Task: estimate the the study of a defect in HSE06 (with r²SCAN's lattice and size correction) result for zirconium substituting for lanthanum in alpha-La2WO6.
Answer: donor ionisation energy EC − ED calculated with HSE06 0.79 eV and min(ET − EV, EC − ET) for the deepest defect level in HSE06 0.98 eV

Q: What does optB86b-vdW give for SiTe (space group #160)?
A: The volume per atom is 25.1 Å³ per atom.

Q: What does r²SCAN+rVV10 give for the (110) facet of Ruddlesden-Popper Ba2ZrS4?
A: The specific surface energy is 0.61 J/m².

Q: What does r²SCAN+rVV10 give for Cu2MgSn3S8 (space group R-3m)?
A: The density is 4.52 g/cm3, the energy above the convex hull of competing phases is -24 meV/atom and the cohesive energy (E_coh) is 3.90 eV/atom.
In the lab, Cu2MgSn3S8 (cubic, Fd-3m) shows a density of 4.49 g/cm³ (powder, calculated from X-ray cell).

Task: estimate the DFT (PBEsol) result for scandium aluminum nitride (Sc3AlN2) (space group #194).
Answer: density 3.69 g/cm3, energy above the convex hull of competing phases 34 meV/atom and density of states at the Fermi energy 0.37 per eV per atom

Task: estimate the r2SCAN meta-GGA result for niobium sulfide (Nb5S4) (space group #87).
Answer: magnetization M 0.00 Bohr magnetons per atom

Task: estimate the r²SCAN+rVV10 result for spinel CuHf2S4.
Answer: volume per atom 19.4 Å³ per atom

Q: What does r²SCAN+U give for the (210) surface of Rb2KFeF6 (space group Fm-3m)?
A: The specific surface energy is 0.45 J/m².

Task: estimate the r²SCAN, against HSE06's band edges result for gallium substituting for hafnium in hafnium tin sulfide (HfSnS3) (space group #62) (remark: relaxed again to a volume 10% larger than its try's).
Answer: donor depth below Ec 1.65 eV, ionisation energy of the defect's deepest level with respect to the closer band edge 0.24 eV and Ga acceptor level above the valence band maximum 0.24 eV

Task: estimate the r2SCAN meta-GGA result for calcium palladium oxide (Ca4PdO6) (space group #167).
Answer: calculated energy gap 2.25 eV

Q: What does learned potential, on a structure that it relaxed and DFT didn't give for the (10-11) facet of hafnium copper germanide (Hf3Cu4Ge2) (space group #189)?
A: The CO adsorption energy E_ads by machine-learned force field (MLFF-optimised geometry, not re-optimised with DFT) is -2.10 eV.

Q: What does r2SCAN meta-GGA give for NbBO4 (space group #82)?
A: The volume per atom is 17.7 Å³ per atom.
As measured, NbBO4 (I41/amd) has a volume of 8.81 Å³/atom (diffraction).

Q: What does r2SCAN meta-GGA give for the (110) facet of indium aluminum arsenide (In2AlAs3) (space group #119)?
A: The specific surface energy is 0.85 J/m².

Q: What does r2SCAN meta-GGA give for bismuth magnesium oxide (Bi2Mg4O9) (space group #1) (non-spin-polarized)?
A: The volume per atom is 11.5 Å³ per atom.

Q: What does r2SCAN meta-GGA give for MnCo3Si4 (space group R3)?
A: The E_form of the lowest-energy stoichiometric antisite pair is 0.09 eV.

Task: estimate the r2SCAN meta-GGA result for the (01-12) facet of Mo7Cr intermetallic (space group #166).
Answer: E_vac − EF 4.58 eV

Q: What does r²SCAN+rVV10 give for the (010) facet of rubidium indium antimonide (Rb3InSb2) (space group #72)?
A: The ionization potential is 2.55 eV.

Q: What does r²SCAN+rVV10 give for the (311) facet of barium platinum gallium germanide (BaPt4GaGe) (space group #65)?
A: The E_vac − EF is 3.27 eV.

Q: What does r2SCAN meta-GGA give for vanadium cadmium carbide (V2CdC) (space group #194)?
A: The formation energy from the elements is -0.36 eV/atom.

Task: estimate the r2SCAN meta-GGA result for NiCuAl intermetallic (space group #63).
Answer: E_form of the lowest-energy stoichiometric antisite pair 0.40 eV

Task: estimate the r²SCAN+rVV10 result for La2I3Cl3 (space group #174).
Answer: formation energy from the elements -2.31 eV/atom

Q: What does r2SCAN meta-GGA give for CrB-type HfAl (space group #63)?
A: The surface energy for the energetically favored orientation and termination is 1.94 J/m² and the work function ϕ of the energetically favoured termination of the easiest-to-form crystal face is 3.93 eV.

Q: What does r²SCAN+rVV10 give for cesium lead telluride (Cs2Pb2Te3) (space group #15)?
A: The volume per atom is 42.6 Å³ per atom.

Q: What does RPBE give for the (100) surface of Ti3Pd (space group Pm-3n)?
A: The adsorption energy of atomic hydrogen at the GGA-RPBE level is -0.98 eV, the adsorption energy of atomic sulfur at the GGA-RPBE level is -3.334 eV and the ΔE_H* − ΔE_S* (RPBE) is 2.36 eV.

Task: estimate the G0W0@r²SCAN (with r²SCAN's spin-orbit coupling added) result for Ga2MoO6 (space group Pbcn).
Answer: calculated minimum direct band gap (G0W0+SOC) 3.25 eV and calculated Eg,dir − Eg (G0W0+SOC) 0.00 eV

Q: What does DFT (PBEsol) give for a neutral molybdenum vacancy in molybdenum germanide (Mo5Ge3) (space group #140)?
A: The vacancy-induced change in total magnetic moment is 0.00 μ_B.

Task: estimate the r2SCAN meta-GGA result for LuMg2Ir intermetallic (space group #63).
Answer: density 8.36 g/cm3, energy above the convex hull of competing phases 48 meV/atom, cohesive energy (E_coh) 4.23 eV/atom and density of states at the Fermi energy 0.51 per eV per atom

Q: What does r²SCAN+rVV10 give for a neutral sulfur vacancy in orthorhombic SnS (space group #62)?
A: The vacancy-induced change in total magnetic moment is 0.00 μ_B.

Task: estimate the r2SCAN meta-GGA result for strontium tin oxide (Sr3Sn2O7) (space group #139).
Answer: modulus of elasticity in shear 82 GPa and Young's modulus 206 GPa

Task: estimate the r2SCAN meta-GGA result for the (112) facet of bismuth indium telluride (BiIn3Te2) (space group #139).
Answer: specific surface energy 0.33 J/m²

Task: estimate the r2SCAN meta-GGA result for Mn2Pd9Tl intermetallic (space group #123) (remark: the magnetic order is undecided).
Answer: largest atomic magnetic moment 4.17 μ_B, volume magnetization μ0M 0.63 T, spin polarization ratio at the Fermi energy (absolute value) 36 % and min(E_non-FM) − EFM 3 meV per magnetic atom

Task: estimate the r²SCAN+U+rVV10 result for the (110) facet of pyrochlore Lu2V2O7.
Answer: specific surface energy 1.53 J/m²